## sodium iridium selenide NaIrSe2 [R3m]
PBEsol results
reciprocal of the direction-averaged inverse hole effective mass: 0.979 m₀
Voigt–Reuss–Hill shear modulus: 22.42 GPa
E_VRH: 60.09 GPa
elastic stiffness coefficient c11: 139.2 GPa
elastic stiffness coefficient c12: 49.95 GPa

## Ga2Al2PSb3 [P3m1]
r2SCAN results
remark: without LO-TO splitting
ω_max(Γ): 415 cm^-1

## intermetallic Ru5Ni [P-6m2]
PBEsol results
in-plane ρ_0 × λ (⊥ c): 4.956 10⁻¹⁶ Ω m²
ρ × λ parallel to the c axis: 7.089 10⁻¹⁶ Ω m²
polycrystalline Poisson's ratio ν (Hill average): 0.269
longitudinal acoustic velocity (polycrystalline average): 6.776 km s⁻¹
v_t (polycrystal): 3.812 km s⁻¹
Debye temperature (elastic): 537.9 K

## FrKBrCl [P2/m]
HSE12 results
computed band gap: 5.7 eV

## intermetallic IrRh2Zn [I-4m2]
r2SCAN results
in-plane ρ_0 × λ (⊥ c): 9.426 10⁻¹⁶ Ω m²
ρ × λ parallel to the c axis: 13.61 10⁻¹⁶ Ω m²

## hafnium germanate [I41/amd], at the lattice parameters of HfSiO4
r2SCAN results
mean nearest-neighbor separation: 1.763 angstrom
average of the 4 shortest interatomic distances from the Ge site: 1.702 angstrom

## cesium zinc indium chloride CsZnInCl6 [P312]
HSE06 results
computed band gap: 5.2 eV

## body-centered cubic elemental rubidium
BEEF-vdW results
cell volume per atom: 94 Å^3/atom
experiment: volume = 88.23 Å³/atom (77 K, diffraction)

## CuGa3As2Se2 [P-4m2]
r2SCAN results
lowest optical-branch frequency at the BZ center (negative for an imaginary mode): 56.35 cm^-1

## Cd5PbSe6 [C2/m]
PBEsol results
ρ: 7.417 g cm⁻³
mean nearest-neighbor separation: 2.781 angstrom
a-axis lattice constant: 6.977 angstrom
lattice parameter b: 12.09 angstrom
lattice constant c: 6.988 angstrom
angle β between the conventional lattice vectors a and c: 109.3 °

## HfCuSiP [P4/nmm]
PET-OMAD-S (machine-learned potential) results
cell volume per atom: 15 Å^3/atom

## Sn3WS2Se3 [P3m1]
optB88-vdW results
computed band gap: 0.0 eV

## sodium rhodium selenide NaRhSe2 [R3m]
mBEEF results
computed band gap: 1.1 eV

## Ag2Ga2SeTe3 [C2]
LAK results
reciprocal of the direction-averaged inverse hole effective mass: 0.229 m₀

## Ti3S2Te4 [P3m1], at 4 GPa
r²SCAN+rVV10 results
lowest optical-branch frequency at the BZ center (negative for an imaginary mode): 31.66 cm^-1

## Cd3SnSe4 [I-42m], +2% uniaxial strain along [100]
PBEsol results
remark: without LO-TO splitting
ω_max(Γ): 176 cm^-1